Formula; Symmetry; Theory; Result; measured
Si7P8; P21/m; HSE06; "computed direct band gap 1.77 eV; mass density 1.98 g/cm^3; energy relative to competing phases 23 meV/atom"; -
ScTa3O6; P-62m; HSE06; computed direct band gap 2.13 eV; -
ScNbO4; I41md; HSE06; "computed direct band gap 4.36 eV; computed Eg^SOC 4.18 eV"; ScNbO4 (monoclinic wolframite-type, P2/c): band gap 4.8 eV (powder, UV-vis diffuse reflectance)
Si6AsH3; Cmc21; HSEsol; "computed direct band gap 1.64 eV; computed Eg^SOC 1.52 eV; mass density 2.44 g/cm^3; energy relative to competing phases 90 meV/atom"; -
MnCmO3; Pnma; r2SCAN; computed direct band gap 0.13 eV; -
RbTlCdSe3; Cmcm; HSE06; computed direct band gap 0.85 eV; -
CuMgAuSiTe4; I-4; HSE06+D3; "computed direct band gap 1.49 eV; mass density 6.18 g/cm^3; energy relative to competing phases 53 meV/atom"; -
Ti3GeO8; Cmmm; r²SCANh; "computed direct band gap 2.88 eV; computed Eg^SOC 2.88 eV; mass density 4.74 g/cm^3; energy relative to competing phases 34 meV/atom"; -
NaInGeO4; Pnma; HSE06; "computed direct band gap 4.06 eV; computed Eg^SOC 4.06 eV; mass density 5.10 g/cm^3; energy relative to competing phases -14 meV/atom"; -
Cs3Mo2N5; R-3c; HSE06; "computed direct band gap 2.15 eV; mass density 4.68 g/cm^3"; -
Be2SiC2; P-4m2; r²SCAN+rVV10; computed direct band gap 1.25 eV; -
SF4; P-421m; HSE06+D3; "computed direct band gap 6.96 eV; mass density 2.11 g/cm^3; energy relative to competing phases 59 meV/atom"; -
SnSb2F12; Pa-3; HSE06+D3; "computed direct band gap 5.81 eV; mass density 4.40 g/cm^3; energy relative to competing phases 52 meV/atom"; -
SnS2; Fd-3m; HSE06; "computed direct band gap 2.27 eV; mass density 4.29 g/cm^3; energy relative to competing phases 10 meV/atom"; "SnS2 (CdI2 type (C6), P-3m1): smallest direct gap 2.88 eV (direct transition, optical absorption); SnS2 (P-3m1): density 4.6 g/cm³ (specific gravity relative to water)"
Si20C3; Pm-3n; HSE06; computed direct band gap 0.42 eV; -
LiMgAlO3; Imm2; HSE06; computed direct band gap 7.04 eV; -
LiIn3GaP3TeS; P2; HSE06; computed direct band gap 1.85 eV; -
RbK2CoV2O8; C2/m; HSE06; "computed direct band gap 2.63 eV; computed Eg^SOC 2.58 eV"; -
Ga6Ge4O15; P3; HSE06; computed direct band gap 4.03 eV; -
Mg4HfN4; P2/m; HSE06; computed direct band gap 2.41 eV; -
Mg2HgCdS4; I-42m; HSE06; computed direct band gap 2.59 eV; -
Rb2TiTe5; I4/mcm; HSE06; computed direct band gap 1.37 eV; -
InBr3; Fddd; HSE06; computed direct band gap 3.72 eV; -
TlCuZn2As2S6; I222; r2SCAN; computed direct band gap 1.61 eV; -